Q: What does GGA-PBE give for the orthorhombic AgCuNiSn (100) surface [Pmn21] (8.9 Å film)?
A: The electron work function is 4.40 eV.

Task: estimate the HSEsol result for In2GaAlO6 [P-6m2].
Answer: calculated maximum bandgap in the neighbourhood of the Fermi energy 3.436 eV and calculated E_gap (HOMO-LUMO) 3.436 eV

Q: What does GGA-PBE give for Sn substituting for Ga in In2GaTe3 [P-3m1] (1 in 4)?
A: The lattice parameter a is 4.402 Å, the average distance from the dopant site to its 6 nearest neighbors is 3.135 Å and the change in cell volume per atom is 1.837 %.

Task: estimate the GGA-PBEsol result for the monoclinic Ag2AlGaAs2I2 (100) surface [C2] (6.1 Å film).
Answer: EA 3.67 eV

Task: estimate the GGA-PBEsol result for the CsCl-type potassium chloride (110) surface (10.6 Å film).
Answer: ionization energy 5.56 eV
Measurements on KCl (Fm-3m) find an ionisation energy of 8.6 eV (slow-electron absorption).

Task: estimate the GGA-PBE result for selenium replacing bromine in cubic CsK3Br4 [Im-3m] (6.25% Se).
Answer: lattice parameter a 8.292 Å, average distance from the dopant site to its 8 nearest neighbors 3.589 Å and change in cell volume per atom 0.043 %

Task: estimate the PBEsol+D3 result for the rhombohedral Mg3ZnS4 (11-20) surface [R-3m] (7.3 Å film).
Answer: ionization energy 5.10 eV

Task: estimate the r²SCAN result for monoclinic NbCl4 (niobium tetrachloride) [C2/m].
Answer: calculated VBM–CBM gap 1.23 eV